Computed values

## CdPtF6 (R-3)
HSE06@PBE results
computed largest eigenvalue gap in the neighborhood of the Fermi level: 4.120 eV
computed E_LUMO − E_HOMO: 4.120 eV

## GaAl2N3 (Cmc21), gallium-site indium, 1 out of 4
vdW-DF-C09 results
remark: doubtful
computed largest eigenvalue gap in the neighborhood of the Fermi level: 2.619 eV
experiment: GaAl2N3 (alloy, P63mc): band gap 4.87 eV (film, optical transmittance and reflectance)

## SnPtSe4, neutral missing tin atom in a sheet, supercell of 36 atoms at an in-plane biaxial strain of -2%
HSE06 hybrid DFT results
computed largest eigenvalue gap in the neighborhood of the Fermi level: 0.525 eV
computed E_LUMO − E_HOMO: 0.525 eV

## MoSTe (P3m1), neutral missing sulfur atom (site 3 of 4), 36-atom simulation cell
HSE06 hybrid DFT results
computed largest eigenvalue gap in the neighborhood of the Fermi level: 0.248 eV
computed E_LUMO − E_HOMO: 0.248 eV
net spin magnetisation per cell: 2 μ_B
maximum spin magnetic moment on a single atom: 0.486 μ_B

## BiTeCl (P63mc), tellurium-site antimony, +4.5% biaxial strain in the (0001) plane (indexed on the ordered cell), 12.5% Sb doping
HSE06 hybrid DFT results
computed largest eigenvalue gap in the neighborhood of the Fermi level: 0.651 eV
computed E_LUMO − E_HOMO: 0.232 eV
maximum spin magnetic moment on a single atom: 0.269 μ_B
experiment: BiTeCl (P63mc): band gap 0.77 eV (an absorption edge that doping may raise slightly, at 5 K, by infrared transmission, on thin flakes)

## SiC (Cmc21), carbon-site nitrogen (site 1 of 2), biaxial ε∥ = +2% on (11-20), doping level 1/16
PBEsol+D3 results
computed largest eigenvalue gap in the neighborhood of the Fermi level: 1.496 eV
computed E_LUMO − E_HOMO: 0.000 eV
experiment: undoped SiC (4H, P63mc): band gap 3.26 eV (300 K)

## GeSi4C5 (R3m), B substituting for Si (site 2 of 4), 1 in 16
r2SCAN meta-GGA results
computed largest eigenvalue gap in the neighborhood of the Fermi level: 2.273 eV
computed E_LUMO − E_HOMO: 0.000 eV

## HfSnS4 (P3m1)
HSE06@PBE results
computed largest eigenvalue gap in the neighborhood of the Fermi level: 1.910 eV
computed E_LUMO − E_HOMO: 1.910 eV

## Ge3Si (P1), germanium-site gallium (site 1 of 9), 1 out of 18
rSCAN results
computed largest eigenvalue gap in the neighborhood of the Fermi level: 0.453 eV
computed E_LUMO − E_HOMO: 0.000 eV

## SbAsF6 (Pm), arsenic-site germanium, 1 out of 4
HSE06@PBE results
computed largest eigenvalue gap in the neighborhood of the Fermi level: 2.918 eV
computed E_LUMO − E_HOMO: 1.556 eV
net spin magnetisation per cell: 1 μ_B
maximum spin magnetic moment on a single atom: 0.269 μ_B

## 2H-WS2 (P63/mmc)
HSE06 hybrid DFT results
computed largest eigenvalue gap in the neighborhood of the Fermi level: 1.592 eV
computed E_LUMO − E_HOMO: 1.592 eV
experiment: band gap 1.4 eV (indirect, bulk)

## Al4Sb3P (P-42m), with -1% equibiaxial strain applied parallel to (001)
HSE06@PBE results
computed largest eigenvalue gap in the neighborhood of the Fermi level: 1.492 eV
computed E_LUMO − E_HOMO: 1.492 eV

## rutile-type MgF2, neutral missing magnesium atom, 24-atom simulation cell
HSEsol results
computed largest eigenvalue gap in the neighborhood of the Fermi level: 7.585 eV
computed E_LUMO − E_HOMO: 0.000 eV
net spin magnetisation per cell: 2 μ_B
maximum spin magnetic moment on a single atom: 0.460 μ_B
experiment: undoped MgF2 (P42/mnm): band gap 12.4 eV (reflectance)

## NaSr2O6Cl (Fm-3m), neutral missing oxygen atom, 40-atom simulation cell
DFT (PBE) results
computed largest eigenvalue gap in the neighborhood of the Fermi level: 1.126 eV
computed E_LUMO − E_HOMO: 1.126 eV

## GeSiN2O (Cm)
DFT (PBEsol) results
computed largest eigenvalue gap in the neighborhood of the Fermi level: 3.443 eV
computed E_LUMO − E_HOMO: 3.443 eV

## Cd3SSe2 (Cm)
r2SCAN meta-GGA results
computed largest eigenvalue gap in the neighborhood of the Fermi level: 1.206 eV
computed E_LUMO − E_HOMO: 1.206 eV

## Al2B3N5 (R3m), neutral missing aluminum atom (site 2 of 2), 40-atom simulation cell
DFT-LDA results
computed largest eigenvalue gap in the neighborhood of the Fermi level: 2.417 eV
computed E_LUMO − E_HOMO: 0.000 eV

## InGa2AlAs4 (P-4m2), indium-site germanium, 1 out of 4
r2SCAN meta-GGA results
computed largest eigenvalue gap in the neighborhood of the Fermi level: 0.679 eV
computed E_LUMO − E_HOMO: 0.000 eV

## Ba2ZrSnO6 (P4/mmm), neutral O vacancy (next to 2 Zr), 30-atom cell
DFT (PBEsol) results
remark: doubtful: the moment doesn't fit the electron count, so bands are partly filled on this k-mesh
computed largest eigenvalue gap in the neighborhood of the Fermi level: 2.230 eV
computed E_LUMO − E_HOMO: 0.000 eV
experiment: undoped BaZr0.5Sn0.5O3 (alloy, Pm-3m): band gap 4.2 eV (UV-vis diffuse reflectance at room temperature)

## K3NbO8 (I-42m)
PBE0 results
computed largest eigenvalue gap in the neighborhood of the Fermi level: 5.334 eV
computed E_LUMO − E_HOMO: 5.334 eV

## Sb4SSe5, two-dimensional crystal
TPSS results
computed largest eigenvalue gap in the neighborhood of the Fermi level: 0.529 eV
computed E_LUMO − E_HOMO: 0.529 eV

## Ge3Si7 (Cm)
DFT (PBEsol) results
computed largest eigenvalue gap in the neighborhood of the Fermi level: 0.389 eV
computed E_LUMO − E_HOMO: 0.389 eV
experiment: Si0.70Ge0.30 (alloy, amorphous): optical gap 1.5 eV (film, hydrogenated amorphous alloy)

## Na2Cu2TeO6 (C2/m)
r2SCAN meta-GGA results
computed largest eigenvalue gap in the neighborhood of the Fermi level: 1.604 eV
computed E_LUMO − E_HOMO: 1.604 eV

## Bi2Se3, two-dimensional crystal
PBE+D3 results
computed largest eigenvalue gap in the neighborhood of the Fermi level: 0.916 eV
computed E_LUMO − E_HOMO: 0.916 eV